Calculated properties

Task: estimate the r²SCAN result for La4FeOsRh2Si8 [Cm].
Answer: volume 18.8 Å³/atom

In experiments on Ca3CrN3 (Cmcm), the volume is 15.72 Å³/atom (diffraction).
Q: What does PBEsol give for Ca3CrN3 [Cmcm]?
A: The volume is 15.0 Å³/atom.

Q: What does r²SCAN give for MgLaAg<sub>2</sub> [P6<sub>3</sub>/mmc]?
A: The volume is 24.0 Å³/atom.

Q: What does PBEsol give for Na2MoF6 [P-31m]?
A: The volume is 13.6 Å³/atom.

Task: estimate the PET-OMat-S (machine-learned potential) result for In8Bi4SeS3 [C222].
Answer: volume 27.8 Å³/atom

Task: estimate the r2SCAN+SOC result for Zr6Ru2Li3Zn [I4mm].
Answer: volume 18.2 Å³/atom

Task: estimate the r²SCAN result for Al<sub>2</sub>Mo<sub>3</sub>W<sub>2</sub> [R-3m].
Answer: volume 15.5 Å³/atom

Q: What does PET-MAD-S 1.6 (machine-learned potential) give for Mg<sub>2</sub>La<sub>3</sub>In<sub>4</sub> [C2/m]?
A: The volume is 28.0 Å³/atom.